First-principles data

According to DFT (r2SCAN), Cu (space group Fm-3m) has a K0 of 163 GPa. As measured, it has a bulk modulus of 137 GPa (fcc, 298 K).
At the revPBE+D3(BJ) level, β-tin(IV) nitride (biaxial ε∥ = -3%, (0001) plane) shows an E(ε) − E(0) of 19.10 meV/atom and an average in-plane stress (tensile positive) of -6.050 GPa.
At the DFT (PBE) level, AlRu2Mo (space group Fm-3m) (at p = 9 GPa) shows a density of states within about 0.2 eV of the Fermi energy of 0.821 states/eV per atom and an avg. Fermi velocity vF of 2.692 10⁵ m/s.
According to DFT (r2SCAN), SnSi5Ge6 (space group Pm) (+1.6% uniaxial strain along [100]) has a volume of 22.6 Å³ per atom.
According to DFT (PBE), Zr2LaKO6 (space group Pmma) (remark: doubtful) has an average electron effective mass of 0.74 m_e.
At the DFT (PBEsol) level, GeSi2N4 (space group Pm) (biaxial ε∥ = -0.75%, (100) plane) shows a calculated minimum direct band gap of 3.553 eV.
At the DFT (PBEsol) level, MoN (space group P63mc) shows an E_form of -0.29 eV atom⁻¹. Measurements on MoN (phase not stated) find a formation enthalpy of -0.363 eV/atom.
At the DFT (PBEsol) level, bcc iron (space group Im-3m) shows a magnetic moment of 2.09 μB per atom. In experiments on it, the saturation moment per atom is 2.2 μB (bcc).
At the DFT (PBE) level, V2S5 (divanadium pentasulfide) (space group Cmmm) (at p = 0.5 GPa) (remark: doubtful) shows a density of states within about 0.2 eV of the Fermi energy of 0.515 states/eV per atom and a spin polarization near the Fermi level of 15.52 %.
According to PBE+D3(BJ), BiSbSe3 (space group R3m) (-1.5% axial strain in the [11-20] direction) has an a-axis lattice constant of 4.082 Å, a c-axis length of 28.39 Å, a calculated density of 6.969 g/cc, a mean nearest-neighbor separation of 2.857 Å, a shortest Se–neighbor distance in the first coordination shell of 2.800 Å and a d_max from Se to its first coordination shell of 3.056 Å.
According to PBE+D3(BJ), GaLiSSe (space group P3m1) (biaxial ε∥ = +2%, (0001) plane) has a volume of 21.5 Å³ per atom.
According to DFT (PBE), NbCl5 (niobium pentachloride) (space group P2_1/c) (remark: doubtful: it includes the strain energy of another functional's geometry) has a relative total energy (I4/m phase taken as zero) of -80.22 meV/atom.
According to DFT (PBEsol), ScLuSi2O7 (space group C2) has a mh* (harmonic average over directions) of 3.106 m_e.
According to PBE+U, NiCoMn8O10 (space group P1) has a magnetic moment of 0.25 μB per atom.
According to MACE-MPA-0 (machine-learned potential), PbAl2HfO6 (space group P4/mmm) (remark: without LO-TO splitting) has a highest phonon wavenumber at q = 0 (without LO–TO splitting) of 841 cm^-1.
At the DFT (r2SCAN) level, VSeS (space group P-6m2) (on the lattice of WSeS) shows a magnetic moment of 0.32 μB per atom.
According to DFT (r2SCAN), SnNiC (space group F-43m) has a density of states within about 0.2 eV of the Fermi energy of 0.397 states/eV per atom and an avg. Fermi velocity vF of 5.218 10⁵ m/s.
According to PBE+D3(BJ), VBiC2 (space group P6_3mc) (remark: doubtful: the gap is so narrow that the bands may be crossed or inverted) has a calculated minimum direct band gap of 0.471 eV.
According to DFT (PBE), MoW2 (space group Fmmm) (+1.5% axial strain in the [100] direction) has a d_max from W to its first coordination shell of 2.763 Å and an average transverse strain of -0.419 %.
According to MACE-MPA-0+D3(BJ) (machine-learned potential), ZnCdTe2 (space group P-4m2) (at 1.5 GPa) has a volume of 30.8 Å³ per atom.
According to DFT (r2SCAN), Al2B3N3P2 (space group Cm) (at p = 5 GPa) has an average electron effective mass of 0.46 m_e.
At the r2SCAN+D3(BJ) level, CdPSe3 (space group R-3) (biaxial ε∥ = -2%, (0001) plane) shows an E(ε) − E(0) of 7.541 meV/atom and an average in-plane stress (tensile positive) of -2.393 GPa.
At the DFT (PBE) level, beta-Ge3N4 (space group P63/m) (started as P63) shows a relative total energy (P63/m phase taken as zero) of 0.03 meV/atom.
According to RPBE, TaO2F (tantalum dioxyfluoride) (space group P4/mmm) (-1.5% axial strain in the [110] direction) has a calculated band gap of 1.63 eV. Experimentally, unstrained TaO2F (perovskite-type with empty A site, Pm-3m) has a band gap of 4.1 eV (powder, diffuse reflectance).
According to PET-OMat-S (machine-learned potential), Li6CS (space group P-6m2) has an arithmetic mean of the Voigt and Reuss shear moduli of 13.76 GPa, an E_VRH of 36.96 GPa, an elastic stiffness constant C11 of 63.20 GPa, an elastic stiffness constant C12 of 54.87 GPa, an elastic stiffness constant C13 of 4.41 GPa and an elastic stiffness constant C33 of 99.03 GPa.
At the DFT-LDA level, ordered Cd0.5Hg0.25Zn0.25Te (space group P3m1) (ordering with P3m1 symmetry, 10% of pairs unlike) (remark: doubtful: it includes the strain energy of another functional's geometry) shows an energy relative to the P3m1 ordering with 20% unlike pairs of -0.282 meV/atom.
According to PBE+U, Zr2FeKF11 (space group C2/m) has a magnetic moment of 0.27 μB per atom.
According to DFT (PBE), 2H-gallium(III) phosphide (biaxial ε∥ = +2%, (0001) plane) has a calculated minimum direct band gap of 0.965 eV. Experiment gives GaP (P63mc) a band gap of 2.19 eV (nanostructure, film, 10 K, photoluminescence excitation).
According to DFT (PBE), RuZrSr2O6 (space group I4/m) (-2% axial strain in the [001] direction) has an a-axis lattice constant of 5.736 Å, a c-axis length of 8.003 Å, a calculated density of 5.846 g/cc, a mean nearest-neighbor separation of 2.124 Å, a shortest Sr–neighbor distance in the first coordination shell of 2.650 Å and a d_max from Sr to its first coordination shell of 3.063 Å.
At the LAK level, Sr2OF2 (space group Cmmm) shows a calculated band gap of 3.09 eV.
According to DFT (PBEsol), In2NBr (space group R3m) (at p = 4 GPa) has a volume of 21.1 Å³ per atom.
According to HSEsol, a sheet of TiF3 (+1% biaxial strain in its plane) has a calculated band gap of 2.73 eV.